Calculated properties

Crystal & Space group & Functional & Calculated E_gap [eV] & experimental value \\
\hline
MgZn3O4 & R-3m & r2SCAN meta-GGA & 2.28 & MgZn3O4 (alloy, P63mc): band gap = 3.83 eV (film, optical absorption) \\